Computed values

Calculations on PAuF$_{6}$ in Fm$\bar{3}$m with SevenNet-l3i5 (machine-learned potential) (remark: without LO-TO splitting) yield a top zone-centre optical mode of 747 cm⁻¹.

Calculations on Zr$_{5}$FeZn$_{4}$ in P4/mmm with r2SCAN (remark: without LO-TO splitting) yield a top zone-centre optical mode of 215 cm⁻¹.

Calculations on La$_{4}$In$_{5}$Te$_{13}$ in Pbam with SevenNet-0 (machine-learned potential) (remark: without LO-TO splitting) yield a top zone-centre optical mode of 151 cm⁻¹.

Calculations on K$_{3}$InF$_{6}$ in I4/m with PET-MAD-S 1.6+D3(BJ) (machine-learned potential) (remark: without LO-TO splitting) yield a top zone-centre optical mode of 505 cm⁻¹.

Calculations on NbB12 in Fm-3m with PET-OMat-S (machine-learned potential) (remark: without LO-TO splitting) yield a top zone-centre optical mode of 1135 cm⁻¹.

With PBEsol, we obtain for Zr$_{2}$TiZn$_{3}$ in P4/mmm (remark: without LO-TO splitting) a top zone-centre optical mode of 234 cm⁻¹.

Calculations on CsCl-type CuSc with PBEsol (remark: without LO-TO splitting) yield a top zone-centre optical mode of 194 cm⁻¹.

Calculations on Ta$_{2}$AuNiCu$_{2}$In$_{2}$ in P$\bar{4}$m2 with PBEsol (remark: without LO-TO splitting) yield a top zone-centre optical mode of 203 cm⁻¹.

With PET-MAD-S 1.6 (machine-learned potential), we obtain for AgGe2P3 in Cc (remark: without LO-TO splitting) a top zone-centre optical mode of 380 cm⁻¹.

Calculations on Fe$_{14}$AlSn in Cmmm with PBEsol (remark: without LO-TO splitting) yield a top zone-centre optical mode of 383 cm⁻¹.

Calculations on α-lithium nitride ((0001) plane strained biaxially by +1%) with r2SCAN (remark: without LO-TO splitting) yield a top zone-centre optical mode of 686 cm⁻¹.

With r2SCAN, we obtain for Na$_{2}$FeC$_{5}$N$_{6}$H$_{4}$O$_{3}$ in Pnnm (-3% biaxial strain parallel to (001), zero out-of-plane strain) (remark: without LO-TO splitting) a top zone-centre optical mode of 3794 cm⁻¹. Measurements on unstrained Na2FeC5N6H4O3 (Pnnm) find a highest zone-centre phonon of 3630 cm⁻¹ (FTIR).